Relaxed structures from a DFT study of Ni on Ge's site in GeSe (Pnma)

They can include metastable forms and reference structures, such as a clean host or a free molecule. Learned potentials proposed many of the starting structures, and made any amorphous part.

A periodic cell (Ge23NiSe24, net moment 2 μB), relaxed in r2SCAN+rVV10 with forces of up to 0.22 eV/Å left:
48
Lattice="0 -3.7969 -9.0978 0 -11.3908 0 -10.9665 0 -4.5489" pbc="T T T"
Ge -9.665 -10.422 -13.099
Ge -9.69 -6.609 -13.082
Ni -10.228 -14.21 -12.658
Se -9.446 -12.272 -11.395
Se -9.305 -8.518 -11.438
Se -9.412 -4.763 -11.393
Ge -6.943 -12.316 -10.956
Ge -6.898 -4.65 -10.976
Ge -6.802 -8.488 -10.878
Ge -1.254 -8.57 -9.573
Se -7.114 -10.414 -9.226
Se -7.056 -6.564 -9.217
Se -7.124 -2.809 -9.235
Se -3.658 -12.427 -9.05
Se -3.592 -4.793 -9.071
Se -3.751 -8.59 -9.049
Ge -9.59 -10.396 -8.706
Ge -9.537 -6.59 -8.72
Ge -9.576 -2.847 -8.699
Ge -4.141 -10.523 -7.399
Ge -4.126 -6.683 -7.402
Ge -4.023 -2.939 -7.41
Se -9.342 -12.332 -7.05
Se -9.349 -8.488 -7.005
Se -9.267 -4.723 -6.996
Se -1.522 -2.876 -6.753
Se -1.681 -10.464 -6.724
Se -1.666 -6.689 -6.738
Ge -6.846 -4.686 -6.284
Ge -6.985 -12.154 -6.182
Ge -6.978 -8.617 -6.187
Ge -1.284 -12.328 -5.051
Ge -1.239 -4.822 -5.055
Ge -1.387 -8.574 -5.023
Se -7.84 -10.406 -4.582
Se -7.212 -6.606 -4.614
Se -7.244 -2.776 -4.623
Se -3.787 -12.427 -4.532
Se -3.873 -8.592 -4.498
Se -3.715 -4.785 -4.437
Ge -4.161 -10.532 -2.847
Ge -4.123 -6.709 -2.783
Ge -4.053 -2.882 -2.776
Se -1.656 -10.465 -2.328
Se -1.611 -6.694 -2.161
Se -1.536 -2.861 -2.179
Ge -1.201 -8.652 -0.605
Ge -1.127 -0.894 -0.623

A periodic cell (Ge23NiSe24, charge -1, net moment 1 μB), relaxed in r2SCAN+rVV10 with forces of up to 0.13 eV/Å left:
48
Lattice="0 -3.7969 -9.0978 0 -11.3908 0 -10.9665 0 -4.5489" pbc="T T T"
Ge -9.735 -10.447 -13.075
Ge -9.753 -6.619 -13.023
Ni -10.512 -14.271 -12.687
Se -9.534 -12.324 -11.418
Se -9.319 -8.554 -11.423
Se -9.433 -4.795 -11.345
Ge -7.026 -12.358 -11.051
Ge -6.942 -4.688 -11.023
Ge -6.804 -8.523 -10.905
Se -7.108 -10.468 -9.272
Se -7.114 -2.822 -9.296
Se -7.033 -6.612 -9.222
Se -3.386 -12.392 -9.065
Se -3.689 -8.563 -9.041
Se -3.482 -4.752 -9.042
Ge -9.583 -10.433 -8.776
Ge -9.521 -6.586 -8.828
Ge -9.565 -2.87 -8.762
Ge -4.059 -10.548 -7.44
Ge -4.053 -6.648 -7.395
Ge -3.996 -2.851 -7.45
Se -9.342 -12.359 -7.105
Se -9.357 -8.508 -7.085
Se -9.301 -4.745 -7.052
Se -1.647 -10.404 -6.666
Se -1.567 -2.877 -6.664
Se -1.642 -6.671 -6.644
Ge -6.898 -4.715 -6.303
Ge -7.049 -8.685 -6.166
Ge -7.036 -12.142 -6.137
Ge -1.299 -12.297 -5.005
Ge -1.413 -8.544 -4.926
Ge -1.326 -4.829 -4.904
Se -8.039 -10.443 -4.572
Se -7.296 -6.635 -4.638
Se -7.315 -2.817 -4.632
Se -3.803 -12.371 -4.485
Se -3.901 -8.548 -4.458
Se -3.802 -4.72 -4.445
Ge -4.1 -10.47 -2.772
Ge -4.078 -6.657 -2.727
Ge -4.042 -2.831 -2.74
Se -1.573 -10.443 -2.357
Se -1.6 -6.641 -2.26
Se -1.512 -2.795 -2.183
Ge -1.217 -4.791 -0.579
Ge -1.025 -0.779 -0.606
Ge -0.793 -8.787 -0.52

A periodic cell (Ge23NiSe24, net moment 2 μB), relaxed in r2SCAN+rVV10 with forces of up to 0.11 eV/Å left:
48
Lattice="0 -3.7969 -9.0978 0 -11.3908 0 -10.9665 0 -4.5489" pbc="T T T"
Ge -9.724 -10.515 -13.034
Ge -9.755 -6.568 -13.041
Se -9.212 -12.346 -11.388
Se -9.288 -8.526 -11.422
Se -9.276 -4.695 -11.381
Ge -6.788 -4.714 -10.994
Ge -6.735 -12.232 -10.929
Ge -6.762 -8.469 -10.939
Ni -10.458 -2.802 -10.506
Se -6.983 -10.361 -9.197
Se -6.979 -6.604 -9.224
Se -6.874 -2.818 -9.245
Se -3.712 -12.396 -9.113
Se -3.693 -8.642 -9.056
Se -3.74 -4.875 -9.14
Ge -9.463 -10.445 -8.774
Ge -9.466 -6.626 -8.799
Ge -9.219 -2.806 -8.539
Ge -4.402 -2.945 -7.593
Ge -4.106 -10.553 -7.404
Ge -4.124 -6.747 -7.419
Se -9.221 -8.523 -7.063
Se -9.151 -12.327 -7.008
Se -9.219 -4.729 -7.012
Se -1.787 -2.925 -6.813
Se -1.611 -10.514 -6.729
Se -1.624 -6.693 -6.745
Ge -6.802 -8.591 -6.254
Ge -6.698 -12.227 -6.179
Ge -6.813 -4.716 -6.161
Ge -1.326 -12.427 -5.119
Ge -1.315 -4.793 -5.108
Ge -1.274 -8.583 -5.039
Se -7.41 -10.429 -4.683
Se -7.241 -6.651 -4.578
Se -7.251 -2.784 -4.558
Se -3.756 -12.441 -4.486
Se -3.748 -8.619 -4.506
Se -3.744 -4.849 -4.474
Ge -4.077 -10.523 -2.822
Ge -4.048 -6.763 -2.785
Ge -4.042 -2.958 -2.777
Se -1.58 -10.522 -2.254
Se -1.555 -6.708 -2.204
Se -1.548 -2.912 -2.207
Ge -1.19 -8.636 -0.555
Ge -1.201 -4.802 -0.532
Ge -1.245 -0.988 -0.536

A periodic cell (Ge47NiSe48, net moment 2 μB), relaxed in r2SCAN+rVV10:
96
Lattice="-10.9665 0 9.0978 10.9665 0 9.0978 0 11.3908 9.0978" pbc="T T T"
Ni 0.392 0.987 3.207
Ge -1.417 2.802 3.939
Se 4.011 0.977 4.54
Ge 1.396 4.779 4.99
Ge 1.637 0.974 5.174
Ge -4.13 0.946 6.348
Se 1.635 2.871 6.75
Se 1.6 6.68 6.8
Se -1.623 0.954 6.896
Se -1.625 4.74 6.856
Ge 4.167 2.905 7.34
Ge -1.338 6.644 8.545
Ge -1.368 2.855 8.585
Se 3.891 0.961 9.012
Se 7.073 2.893 9.037
Se -7.15 0.966 9.128
Se -3.858 2.872 9.129
Se 3.843 4.769 9.055
Se -3.845 6.649 9.14
Ge 1.361 0.959 9.647
Ge 1.337 4.765 9.643
Ge 1.324 8.649 9.688
Ge 6.49 0.948 10.578
Ge -4.21 0.95 10.788
Ge 6.823 4.738 10.819
Ge -4.148 8.552 10.815
Ge -4.113 4.758 10.853
Se 9.161 0.944 11.28
Se 1.615 2.85 11.339
Se 1.609 6.655 11.337
Se -1.653 0.954 11.383
Se -1.603 4.762 11.398
Se -1.628 8.574 11.398
Se -9.357 2.898 11.504
Se 1.604 10.441 11.509
Ge 4.106 2.849 11.923
Ge -6.876 2.893 11.9
Ge 4.115 6.625 11.896
Ge -6.853 6.7 11.899
Ge 4.088 10.454 11.894
Ge -1.32 2.841 13.081
Ge -1.333 6.656 13.106
Ge -1.428 10.472 13.055
Se 3.861 0.966 13.624
Se 3.859 4.733 13.611
Se -7.066 4.824 13.635
Se 3.904 8.51 13.623
Se -7.112 8.587 13.613
Se 7.113 2.819 13.707
Se -3.822 2.853 13.678
Se 7.125 6.629 13.666
Se -3.835 6.658 13.667
Se -3.869 10.467 13.706
Ge 1.396 8.56 14.065
Ge 1.356 0.964 14.249
Ge 1.354 4.702 14.226
Ge -4.075 0.955 15.38
Ge 6.831 4.745 15.389
Ge -4.117 4.753 15.365
Ge -4.132 8.537 15.389
Ge 6.855 8.543 15.363
Se 1.636 10.458 15.835
Se -1.591 0.952 15.938
Se 1.645 2.838 15.938
Se -1.614 4.752 15.945
Se 1.597 6.647 15.876
Se 9.356 8.544 15.941
Se -1.621 8.563 15.96
Ge 4.175 10.414 16.427
Ge 4.072 6.598 16.471
Ge -6.888 6.729 16.493
Ge 4.176 2.77 16.57
Ge -6.785 10.553 16.58
Ge -1.347 2.849 17.648
Ge -1.326 6.654 17.639
Ge -1.363 10.447 17.691
Ge 9.613 10.45 17.651
Se 3.841 8.555 18.136
Se 7.063 10.4 18.128
Se 3.828 4.721 18.225
Se -3.834 6.646 18.246
Se -7.137 8.609 18.248
Se -3.852 10.422 18.228
Ge 1.339 8.553 18.735
Ge 1.325 4.682 18.775
Ge -4.11 8.535 19.954
Se 1.609 6.665 20.428
Se 1.621 10.461 20.432
Se -1.623 4.717 20.502
Se -1.603 8.532 20.507
Ge 4.114 10.472 21.024
Ge -1.341 6.634 22.217
Ge -1.326 10.458 22.186
Se -3.827 10.445 22.773
Ge 1.348 8.617 23.336
Se 1.652 10.482 25.045

A periodic cell (Ge23NiSe24, charge -3, net moment 1 μB), relaxed in r2SCAN+rVV10:
48
Lattice="0 -3.7969 -9.0978 0 -11.3908 0 -10.9665 0 -4.5489" pbc="T T T"
Ge -9.635 -6.581 -13.04
Ni -8.376 -14.236 -12.324
Se -9.449 -12.307 -11.441
Se -9.235 -8.523 -11.413
Se -9.517 -4.691 -11.417
Ge -6.939 -4.31 -11.152
Ge -6.976 -12.701 -11.133
Ge -6.795 -8.471 -10.636
Ge -1.353 -12.429 -9.625
Ge -1.296 -8.577 -9.608
Ge -1.355 -4.758 -9.631
Se -7.081 -6.567 -9.055
Se -7.111 -2.834 -9.055
Se -3.821 -12.409 -9.019
Se -7.123 -10.357 -9.009
Se -3.788 -8.623 -9.015
Se -3.821 -4.827 -9.046
Ge -9.561 -10.42 -8.577
Ge -9.518 -6.644 -8.608
Ge -9.56 -2.827 -8.581
Ge -4.202 -6.733 -7.352
Ge -4.205 -2.94 -7.357
Ge -4.163 -10.535 -7.337
Se -9.305 -12.327 -6.875
Se -9.356 -4.721 -6.897
Se -9.418 -8.533 -6.827
Se -1.686 -2.895 -6.758
Se -1.669 -10.492 -6.725
Se -1.677 -6.7 -6.743
Ge -6.886 -8.466 -6.638
Ge -6.813 -12.364 -6.431
Ge -6.893 -4.713 -6.261
Ge -1.315 -12.41 -5.06
Ge -1.245 -4.777 -5.115
Ge -1.297 -8.585 -5.042
Se -6.867 -10.395 -4.921
Se -7.141 -6.66 -4.664
Se -3.833 -12.478 -4.561
Se -7.191 -2.77 -4.599
Se -3.787 -8.565 -4.536
Se -3.776 -4.826 -4.476
Ge -9.57 -6.664 -3.99
Ge -4.42 -10.548 -3.001
Ge -4.225 -6.723 -2.818
Ge -4.211 -2.949 -2.815
Se -1.828 -10.5 -2.206
Se -1.718 -6.7 -2.165
Se -1.693 -2.892 -2.188

A periodic cell (Ge23NiSe24, charge -1, net moment 1 μB), relaxed in r2SCAN+rVV10:
48
Lattice="0 -3.7969 -9.0978 0 -11.3908 0 -10.9665 0 -4.5489" pbc="T T T"
Ge -9.672 -10.495 -13.027
Ge -9.676 -6.575 -13.041
Se -9.229 -12.335 -11.389
Se -9.248 -8.526 -11.427
Se -9.23 -4.694 -11.444
Ge -6.778 -4.745 -10.951
Ge -6.77 -12.238 -10.91
Ge -6.739 -8.495 -10.873
Ni -10.419 -2.831 -10.531
Se -7.007 -10.387 -9.156
Se -6.982 -6.61 -9.184
Se -6.896 -2.827 -9.246
Se -3.736 -12.379 -9.082
Se -3.745 -4.872 -9.111
Se -3.692 -8.635 -9.008
Ge -9.477 -6.639 -8.767
Ge -9.497 -10.447 -8.742
Ge -9.282 -2.821 -8.563
Ge -4.383 -2.943 -7.572
Ge -4.042 -6.726 -7.353
Ge -4.051 -10.546 -7.343
Se -9.181 -12.335 -7.009
Se -9.273 -8.519 -7.021
Se -9.239 -4.733 -6.998
Se -1.549 -6.693 -6.757
Se -1.749 -2.913 -6.776
Se -1.567 -10.52 -6.74
Ge -6.811 -8.584 -6.287
Ge -6.688 -12.204 -6.198
Ge -6.802 -4.705 -6.197
Ge -1.243 -12.46 -5.081
Ge -1.267 -8.601 -5.054
Ge -1.213 -4.751 -5.092
Se -7.393 -10.414 -4.691
Se -7.203 -6.636 -4.606
Se -7.194 -2.784 -4.583
Se -3.806 -12.452 -4.519
Se -3.763 -8.606 -4.545
Se -3.755 -4.845 -4.496
Ge -4.195 -10.538 -2.898
Ge -4.087 -6.742 -2.824
Ge -4.111 -2.963 -2.827
Se -1.674 -10.505 -2.267
Se -1.588 -6.718 -2.214
Se -1.604 -2.906 -2.225
Ge -1.234 -8.644 -0.572
Ge -1.223 -4.803 -0.551
Ge -1.268 -0.973 -0.579

A periodic cell (Ge47NiSe48, charge -1, net moment 1 μB), relaxed in r2SCAN+rVV10:
96
Lattice="-10.9665 0 9.0978 10.9665 0 9.0978 0 11.3908 9.0978" pbc="T T T"
Ni 0.43 0.997 3.169
Ge -1.327 2.787 3.97
Se 4.005 0.974 4.493
Ge 1.607 0.965 5.112
Ge -4.165 0.941 6.305
Se 1.633 2.859 6.714
Se 1.603 6.661 6.769
Se -1.646 0.946 6.874
Se -1.623 4.734 6.856
Ge 4.157 2.893 7.323
Ge -1.367 2.842 8.568
Ge -1.345 6.636 8.558
Se 3.885 0.96 9.008
Se 3.845 4.756 9.043
Se -7.154 0.961 9.108
Se -3.863 2.861 9.118
Se 7.079 2.877 9.056
Se -3.857 6.645 9.135
Ge 1.365 0.953 9.64
Ge 1.344 4.748 9.647
Ge 1.305 8.623 9.717
Ge 6.582 0.939 10.643
Ge -4.212 0.944 10.783
Ge -4.121 4.746 10.84
Ge 6.857 4.73 10.834
Ge -4.111 8.546 10.828
Se 9.18 0.937 11.319
Se 1.631 2.835 11.334
Se -1.646 0.946 11.383
Se -9.333 2.873 11.399
Se -1.604 4.75 11.389
Se 1.612 6.623 11.354
Se -1.599 8.565 11.375
Se 1.614 10.454 11.438
Ge 4.134 2.839 11.934
Ge -6.875 2.901 11.865
Ge 4.126 6.618 11.899
Ge -6.84 6.706 11.898
Ge 4.083 10.443 11.863
Ge -1.317 2.837 13.076
Ge -1.333 6.662 13.085
Ge -1.332 10.494 13.08
Se 3.868 0.959 13.638
Se 3.87 4.726 13.62
Se -7.044 4.816 13.62
Se 3.917 8.513 13.608
Se -7.102 8.582 13.621
Se -3.818 2.85 13.678
Se 7.112 2.826 13.7
Se 7.126 6.621 13.661
Se -3.839 6.656 13.659
Se -3.878 10.452 13.696
Ge 1.409 8.552 14.042
Ge -9.548 4.773 14.056
Ge 1.358 4.697 14.216
Ge 1.357 0.961 14.254
Ge -4.078 0.95 15.378
Ge 6.826 4.726 15.386
Ge -4.103 4.755 15.365
Ge 6.861 8.531 15.362
Ge -4.141 8.551 15.38
Se 1.631 10.457 15.803
Se -1.589 0.948 15.941
Se 1.65 2.838 15.941
Se 1.608 6.653 15.852
Se -1.599 4.747 15.953
Se 9.364 8.538 15.951
Se -1.621 8.553 15.956
Ge 4.153 10.425 16.413
Ge 4.082 6.605 16.456
Ge -6.886 6.722 16.485
Ge 4.187 2.771 16.564
Ge -6.779 10.536 16.573
Ge -1.34 2.846 17.661
Ge -1.337 6.654 17.652
Ge -1.366 10.441 17.671
Ge 9.622 10.442 17.661
Se 3.848 8.558 18.125
Se 7.076 10.401 18.148
Se 3.841 4.736 18.208
Se -3.852 6.639 18.246
Se -7.147 8.586 18.238
Se -3.862 10.418 18.217
Ge 1.35 8.566 18.74
Ge 1.327 4.707 18.792
Ge -4.12 8.535 19.947
Se 1.62 6.693 20.442
Se 1.644 10.469 20.435
Se -1.592 4.72 20.482
Se -1.604 8.534 20.496
Ge 4.153 10.466 21.041
Ge -1.335 6.626 22.195
Ge -1.321 10.45 22.184
Se -3.824 10.44 22.774
Ge 1.351 8.611 23.322
Se 1.656 10.471 25.04

A periodic cell (Ge23NiSe24, charge -2), relaxed in HSE06:
48
Lattice="0 -3.7969 -9.0978 0 -11.3908 0 -10.9665 0 -4.5489" pbc="T T T"
Ge -9.646 -10.51 -13
Ge -9.639 -6.559 -13.027
Se -9.204 -12.356 -11.409
Se -9.24 -8.522 -11.409
Se -9.235 -4.707 -11.421
Ge -6.771 -12.247 -10.903
Ge -6.745 -8.508 -10.864
Ge -6.8 -4.759 -10.929
Ni -10.514 -2.811 -10.458
Se -6.983 -6.622 -9.176
Se -6.934 -2.841 -9.226
Se -3.805 -12.362 -9.094
Se -7.019 -10.381 -9.147
Se -3.808 -4.889 -9.109
Se -3.697 -8.64 -9.009
Ge -9.486 -10.467 -8.671
Ge -9.465 -6.64 -8.733
Ge -9.347 -2.799 -8.535
Ge -4.461 -2.94 -7.593
Ge -4.007 -10.55 -7.327
Ge -4.004 -6.742 -7.334
Se -9.092 -12.335 -6.956
Se -9.25 -8.527 -6.989
Se -9.2 -4.735 -6.977
Se -1.534 -10.54 -6.774
Se -1.518 -6.687 -6.791
Se -1.757 -2.911 -6.799
Ge -6.781 -8.565 -6.291
Ge -6.548 -12.245 -6.151
Ge -6.775 -4.71 -6.183
Ge -1.103 -12.511 -5.077
Ge -1.262 -8.613 -5.114
Ge -1.116 -4.685 -5.096
Se -7.236 -10.417 -4.69
Se -3.857 -12.439 -4.583
Se -3.75 -8.588 -4.588
Se -7.185 -6.64 -4.592
Se -7.139 -2.81 -4.55
Se -3.751 -4.824 -4.522
Ge -4.313 -10.538 -3.002
Ge -4.077 -6.713 -2.863
Ge -4.182 -2.934 -2.902
Se -1.786 -10.505 -2.277
Se -1.608 -6.719 -2.208
Se -1.677 -2.882 -2.247
Ge -1.326 -8.666 -0.57
Ge -1.252 -4.776 -0.57
Ge -1.349 -0.95 -0.589

A periodic cell (Ge23NiSe24, charge -3, net moment 1 μB), relaxed in HSE06:
48
Lattice="0 -3.7969 -9.0978 0 -11.3908 0 -10.9665 0 -4.5489" pbc="T T T"
Ge -9.861 -10.394 -12.994
Ge -9.819 -6.649 -12.997
Ni -10.518 -14.261 -12.569
Se -9.486 -12.259 -11.342
Se -9.275 -8.511 -11.324
Se -9.439 -4.784 -11.336
Ge -6.961 -4.651 -11.055
Ge -7.011 -12.281 -11.026
Ge -6.764 -8.478 -10.865
Se -7.146 -2.796 -9.314
Se -7.051 -10.415 -9.224
Se -7.018 -6.545 -9.217
Se -3.291 -12.468 -9.067
Se -3.709 -8.595 -9.095
Se -3.27 -4.699 -8.999
Ge -9.509 -6.581 -8.865
Ge -9.543 -10.392 -8.816
Ge -9.592 -2.801 -8.765
Ge -3.95 -10.595 -7.488
Ge -3.932 -6.607 -7.438
Ge -3.928 -2.873 -7.405
Se -9.319 -12.304 -7.097
Se -9.314 -8.489 -7.093
Se -9.342 -4.698 -7.074
Se -1.594 -10.458 -6.653
Se -1.609 -6.703 -6.6
Se -1.594 -2.91 -6.467
Ge -6.955 -4.7 -6.275
Ge -7.006 -8.63 -6.168
Ge -6.995 -12.127 -6.136
Ge -1.335 -12.351 -4.91
Ge -1.436 -8.568 -4.918
Se -4.018 -4.827 -4.667
Se -7.913 -10.401 -4.573
Se -7.386 -6.612 -4.63
Ge -1.488 -4.85 -4.584
Se -7.364 -2.782 -4.625
Se -3.837 -12.334 -4.499
Se -3.926 -8.674 -4.481
Ge -4.231 -6.701 -2.893
Ge -4.168 -2.939 -2.92
Ge -3.977 -10.526 -2.67
Se -1.739 -2.942 -2.461
Se -1.46 -10.443 -2.389
Se -1.797 -6.695 -2.419
Ge -1.333 -4.806 -0.829
Ge -0.712 -8.959 -0.45
Ge -0.694 -0.564 -0.486

A periodic cell (Ge23NiSe24, charge -4), relaxed in HSE06:
48
Lattice="0 -3.7969 -9.0978 0 -11.3908 0 -10.9665 0 -4.5489" pbc="T T T"
Ni -9.773 -14.275 -13.065
Ge -9.918 -10.418 -12.971
Ge -9.809 -6.643 -12.991
Se -9.413 -12.348 -11.428
Se -9.382 -4.716 -11.434
Se -9.335 -8.504 -11.266
Ge -6.949 -12.289 -10.977
Ge -6.923 -4.689 -10.941
Ge -6.818 -8.476 -10.84
Se -7.206 -2.799 -9.253
Se -7.102 -10.426 -9.207
Se -7.114 -6.562 -9.167
Se -3.825 -8.59 -9.086
Se -3.398 -12.445 -9.034
Se -3.517 -4.749 -8.982
Ge -9.613 -10.424 -8.86
Ge -9.615 -6.587 -8.806
Ge -9.679 -2.837 -8.748
Ge -4.083 -10.623 -7.51
Ge -4.112 -6.593 -7.429
Ge -4.159 -2.883 -7.439
Se -9.295 -12.306 -7.094
Se -9.279 -8.535 -7.12
Se -9.382 -4.707 -7.031
Se -1.714 -10.45 -6.619
Se -1.736 -6.691 -6.616
Se -1.8 -2.892 -6.514
Ge -6.875 -8.536 -6.264
Ge -6.951 -4.701 -6.291
Ge -6.849 -12.205 -6.24
Ge -1.471 -12.393 -4.924
Ge -1.489 -8.54 -4.924
Se -7.494 -10.388 -4.673
Se -7.435 -6.618 -4.66
Ge -1.596 -4.756 -4.7
Se -7.338 -2.779 -4.651
Se -4.101 -4.832 -4.578
Se -3.932 -12.289 -4.391
Se -3.947 -8.658 -4.367
Ge -4.223 -2.918 -2.85
Ge -4.206 -6.704 -2.765
Ge -3.948 -10.493 -2.518
Se -1.396 -10.458 -2.355
Se -1.801 -2.915 -2.411
Se -1.792 -6.667 -2.325
Ge -1.426 -4.763 -0.77
Ge -0.184 -0.482 -0.573
Ge -0.214 -9.077 -0.511

A periodic cell (Ge23NiSe24), relaxed in HSE06:
48
Lattice="0 -3.7969 -9.0978 0 -11.3908 0 -10.9665 0 -4.5489" pbc="T T T"
Ni -9.805 -14.217 -12.269
Se -9.378 -12.105 -11.452
Se -9.294 -8.535 -11.47
Se -9.406 -4.935 -11.385
Ge -6.912 -12.247 -10.889
Ge -6.9 -4.714 -10.903
Ge -6.804 -8.49 -10.828
Ge -1.375 -8.591 -9.658
Se -7.219 -2.794 -9.257
Se -7.159 -10.382 -9.156
Se -3.792 -12.423 -9.058
Se -3.83 -8.591 -9.057
Se -7.076 -6.605 -9.134
Se -3.694 -4.795 -9.051
Ge -9.556 -6.65 -8.664
Ge -9.64 -10.375 -8.613
Ge -9.647 -2.832 -8.648
Ge -4.166 -10.517 -7.373
Ge -4.136 -6.687 -7.388
Ge -3.839 -2.922 -7.38
Se -9.412 -12.311 -6.961
Se -9.29 -4.735 -6.996
Se -9.397 -8.501 -6.883
Se -1.674 -10.427 -6.803
Se -1.665 -6.709 -6.781
Se -1.231 -2.852 -6.845
Ge -6.837 -4.659 -6.37
Ge -7.069 -12.14 -6.078
Ge -7.029 -8.676 -6.072
Ge -1.156 -12.277 -5.151
Ge -1.386 -8.574 -5.07
Ge -1.162 -4.829 -5.136
Se -7.153 -6.562 -4.672
Se -3.655 -12.421 -4.613
Se -3.678 -4.757 -4.611
Se -7.239 -2.812 -4.637
Se -3.865 -8.616 -4.538
Se -7.765 -10.427 -4.316
Ge -9.626 -6.552 -4.112
Ge -9.704 -2.9 -4.039
Ge -4.204 -6.65 -2.952
Ge -4.09 -10.569 -2.887
Ge -4.078 -2.9 -2.931
Se -1.651 -10.461 -2.258
Se -1.756 -6.666 -2.251
Se -1.633 -2.906 -2.266
Ge -1.349 -8.536 -0.586
Ge -1.237 -0.999 -0.625

A periodic cell (Ge23NiSe24, net moment 2 μB), relaxed in HSE06:
48
Lattice="0 -3.7969 -9.0978 0 -11.3908 0 -10.9665 0 -4.5489" pbc="T T T"
Ge -9.678 -6.632 -13.079
Ni -9.976 -14.213 -12.561
Se -9.383 -12.209 -11.354
Se -9.277 -8.516 -11.432
Se -9.384 -4.815 -11.333
Ge -6.902 -12.269 -10.869
Ge -6.881 -4.685 -10.893
Ge -6.791 -8.488 -10.827
Ge -1.34 -8.584 -9.618
Se -7.147 -10.383 -9.151
Se -7.19 -2.795 -9.212
Se -3.761 -12.409 -9.067
Se -3.809 -8.598 -9.058
Se -7.077 -6.594 -9.149
Se -3.69 -4.804 -9.082
Ge -9.553 -6.61 -8.656
Ge -9.625 -10.39 -8.632
Ge -9.63 -2.842 -8.633
Ge -4.139 -10.515 -7.376
Ge -4.122 -6.694 -7.399
Ge -3.96 -2.929 -7.4
Se -9.365 -12.327 -6.985
Se -9.366 -8.491 -6.932
Se -9.298 -4.722 -6.946
Se -1.653 -10.446 -6.788
Se -1.651 -6.701 -6.787
Se -1.428 -2.87 -6.828
Ge -6.858 -4.684 -6.295
Ge -6.995 -12.181 -6.166
Ge -6.978 -8.6 -6.173
Ge -1.199 -12.312 -5.132
Ge -1.345 -8.569 -5.078
Ge -1.188 -4.823 -5.125
Se -3.709 -12.426 -4.605
Se -3.831 -8.605 -4.561
Se -7.19 -6.589 -4.609
Se -3.694 -4.782 -4.571
Se -7.235 -2.795 -4.612
Se -7.736 -10.406 -4.534
Ge -9.641 -6.606 -4.009
Ge -4.12 -10.547 -2.912
Ge -4.168 -6.685 -2.917
Ge -4.077 -2.904 -2.904
Se -1.674 -10.47 -2.283
Se -1.712 -6.681 -2.207
Se -1.619 -2.89 -2.219
Ge -1.326 -8.582 -0.59
Ge -1.246 -0.963 -0.618

A periodic cell (Ge23NiSe24, net moment 2 μB), relaxed in DD-RSH-CAM:
48
Lattice="0 -3.7969 -9.0978 0 -11.3908 0 -10.9665 0 -4.5489" pbc="T T T"
Ni -9.346 -14.224 -12.942
Se -9.32 -12.286 -11.459
Se -9.278 -8.534 -11.464
Se -9.369 -4.775 -11.453
Ge -6.853 -12.28 -10.833
Ge -6.803 -8.509 -10.833
Ge -6.868 -4.734 -10.837
Ge -1.336 -12.393 -9.62
Ge -1.313 -8.577 -9.589
Ge -1.335 -4.771 -9.625
Se -7.205 -2.818 -9.177
Se -7.164 -10.396 -9.132
Se -7.121 -6.617 -9.144
Se -3.792 -4.817 -9.059
Se -3.796 -12.404 -9.041
Se -3.796 -8.611 -9.049
Ge -9.633 -10.431 -8.566
Ge -9.609 -6.654 -8.583
Ge -9.659 -2.83 -8.553
Ge -4.154 -10.513 -7.366
Ge -4.163 -6.723 -7.378
Ge -4.147 -2.928 -7.366
Se -9.253 -12.311 -6.871
Se -9.303 -8.554 -6.85
Se -9.286 -4.751 -6.907
Se -1.684 -6.688 -6.76
Se -1.67 -2.888 -6.759
Se -1.684 -10.481 -6.747
Ge -6.762 -12.33 -6.331
Ge -6.787 -8.491 -6.319
Ge -6.812 -4.702 -6.281
Ge -1.32 -12.38 -5.076
Ge -1.325 -8.579 -5.071
Ge -1.299 -4.785 -5.091
Se -7.079 -10.422 -4.703
Se -7.146 -6.619 -4.615
Se -7.176 -2.803 -4.613
Se -3.794 -12.422 -4.507
Se -3.791 -8.599 -4.49
Se -3.765 -4.814 -4.476
Ge -9.615 -6.632 -4.044
Ge -9.653 -2.851 -4.038
Ge -4.175 -10.523 -2.832
Ge -4.135 -6.721 -2.801
Ge -4.129 -2.923 -2.807
Se -1.694 -10.484 -2.227
Se -1.656 -6.691 -2.174
Se -1.646 -2.885 -2.184

A periodic cell (Ge23NiSe24, charge -1, net moment 1 μB), relaxed in DD-RSH-CAM:
48
Lattice="0 -3.7969 -9.0978 0 -11.3908 0 -10.9665 0 -4.5489" pbc="T T T"
Ni -9.19 -14.243 -12.619
Se -9.239 -8.538 -11.461
Se -9.338 -12.195 -11.376
Se -9.41 -4.876 -11.379
Ge -6.939 -4.752 -10.876
Ge -6.9 -12.257 -10.836
Ge -6.763 -8.507 -10.809
Ge -1.331 -12.379 -9.63
Ge -1.309 -8.578 -9.61
Ge -1.314 -4.771 -9.638
Se -7.197 -2.831 -9.206
Se -7.123 -10.378 -9.094
Se -3.797 -8.604 -9.058
Se -7.082 -6.619 -9.128
Se -3.783 -4.814 -9.069
Se -3.802 -12.407 -9.046
Ge -9.609 -10.425 -8.591
Ge -9.574 -6.671 -8.611
Ge -9.638 -2.83 -8.597
Ge -4.183 -10.514 -7.378
Ge -4.192 -6.718 -7.389
Ge -4.155 -2.93 -7.372
Se -9.263 -12.329 -6.921
Se -9.295 -8.544 -6.867
Se -9.294 -4.751 -6.938
Se -1.702 -6.692 -6.759
Se -1.667 -2.883 -6.776
Se -1.706 -10.476 -6.744
Ge -6.775 -12.298 -6.338
Ge -6.792 -8.524 -6.326
Ge -6.838 -4.704 -6.287
Ge -1.313 -12.384 -5.087
Ge -1.329 -8.575 -5.067
Ge -1.296 -4.779 -5.105
Se -7.064 -10.421 -4.713
Se -7.135 -6.625 -4.624
Se -7.183 -2.792 -4.631
Se -3.792 -12.421 -4.529
Se -3.797 -8.596 -4.503
Se -3.774 -4.814 -4.497
Ge -9.592 -6.65 -4.014
Ge -9.647 -2.851 -4.008
Ge -4.218 -10.525 -2.86
Ge -4.163 -6.715 -2.821
Ge -4.14 -2.92 -2.833
Se -1.717 -10.479 -2.227
Se -1.683 -6.681 -2.195
Se -1.659 -2.888 -2.201
